Computed values

CaSrSn2O6 (space group P4/mmm)
functional: DFT-r2SCAN
a: 4.045 Å
unit-cell parameter c: 8.089 Å
crystallographic density D_x: 5.784 g/cm3
mean nearest-neighbour distance: 2.185 Å

PbZnSe2 (space group R-3m, rhombohedral), lattice fixed to that of PbCdSe2
functional: DFT-r2SCAN
remark: doubtful: the gap is so narrow that the bands may be crossed or inverted
calculated lowest direct band-gap energy E_dir: 0.649 eV

FeTeSe (space group Pmn21, orthorhombic)
functional: DFT-HSE06
calculated lowest direct band-gap energy E_dir: 1.718 eV

Rb3FeO3 (space group C2/m)
functional: PBE+U
net magnetic moment μ: 0.00 μB per atom

actinium(III) bromide (AcBr3) (space group P63/m, hexagonal)
functional: r2SCAN+D4
average electron effective mass: 0.75 m0

Cu3PSb (space group P-6m2, hexagonal), at 10 GPa
functional: DFT-PBEsol
mean atomic volume: 16.8 Å³/atom

Sr3Nb2TiO9 (space group P-3m1, trigonal)
functional: MACE-MPA-0 (machine-learned potential)
B_0: 170 GPa

LaY3N4 (space group Cmmm, orthorhombic), -1% (001) biaxial strain
functional: PET-OMAD-S (machine-learned potential)
energy relative to the unstrained structure: 3.041 meV/atom
⟨σ_∥⟩ (tension positive): -3.196 GPa

L12 Pt3Fe (space group Pm-3m, cubic)
functional: DFT (LDA)
remark: not the ground state
electronic density of states near the Fermi level (within about 0.2 eV): 1.274 states/eV per atom
average Fermi velocity: 2.988 10⁵ m/s
spin polarisation of the electronic states near the Fermi level: -38.30 %
largest single-site spin moment (m_max): 3.044 μB
measured: ordered moment = 3.3 μB (for Fe, neutron diffraction)

Al2Cu (space group C2/m), +0.5% biaxial strain in the (001) plane
functional: DFT-r2SCAN
electronic density of states near the Fermi level (within about 0.2 eV): 0.261 states/eV per atom
energy relative to the unstrained structure: 0.229 meV/atom
⟨σ_∥⟩ (tension positive): 0.719 GPa

Cd2Fe2Ta2O9 (space group P-3c1)
functional: PBE+U
a: 5.516 Å
unit-cell parameter c: 14.29 Å

9R elemental lithium (space group R-3m, rhombohedral), uniaxially strained by -1% along [0001]
functional: DFT-r2SCAN
electronic density of states near the Fermi level (within about 0.2 eV): 0.458 states/eV per atom
average Fermi velocity: 8.331 10⁵ m/s
energy relative to the unstrained structure: 0.508 meV/atom
uniaxial stress σ (positive in tension): -0.201 GPa

Mo5Co3Pt2 (space group P4/mmm, tetragonal)
functional: MACE-MPA-0 (machine-learned potential)
E_form: -0.08 eV per atom

polar orthorhombic hafnium(IV) oxide (space group Pca21, orthorhombic)
functional: DFT-PBE
lowest ω_opt(Γ) (< 0 if imaginary): 116.5 cm^-1
average ε_∞: 4.993
measured: HfO2 (phase not stated): electronic permittivity = 4 (refractive index squared)

Si5C3Ge2 (space group P3m1, trigonal)
functional: optB88-vdW
electronic density of states near the Fermi level (within about 0.2 eV): 0.220 states/eV per atom

Co2ZrSi2 (space group I4/mmm), +0.75% shear strain between [100] and [001]
functional: PET-OMAD-S (machine-learned potential)
energy relative to the unstrained structure: 0.272 meV/atom
τ_shear: 0.866 GPa

Cs2PbO3 (space group Cmc21, orthorhombic)
functional: PET-MAD-S 1.6 (machine-learned potential)
remark: doubtful
mean atomic volume: 22.6 Å³/atom

MnZrO3 (space group R3c, rhombohedral), -3% (0001) biaxial strain
functional: DFT-r2SCAN
net magnetic moment μ: 0.00 μB per atom

ZrHfS2Se2 (space group P-3m1, trigonal)
functional: DFT-PBEsol
remark: doubtful: it includes the strain energy of another functional's geometry
E_form: -1.47 eV per atom

RuMoN (space group P4/nmm, tetragonal)
functional: DFT-r2SCAN
electronic density of states near the Fermi level (within about 0.2 eV): 0.831 states/eV per atom

Sc3InN4 (space group R-3m, rhombohedral)
functional: HSE06+D3(BJ)
calculated lowest direct band-gap energy E_dir: 2.840 eV

alpha-plumbous oxide (space group P4/nmm, tetragonal)
functional: DFT-HSE06
calculated lowest direct band-gap energy E_dir: 3.186 eV
measured: smallest direct gap = 2.84 eV (300 K, optical absorption)

Sc2InGaO6 (space group R3, rhombohedral), uniaxially strained by -2% along [0001]
functional: DFT-r2SCAN
calculated lowest direct band-gap energy E_dir: 3.996 eV

elemental sulfur (S) (space group P3221, trigonal), +1.5% (0001) biaxial strain
functional: r2SCAN+D3(BJ)
lowest ω_opt(Γ) (< 0 if imaginary): 20.45 cm^-1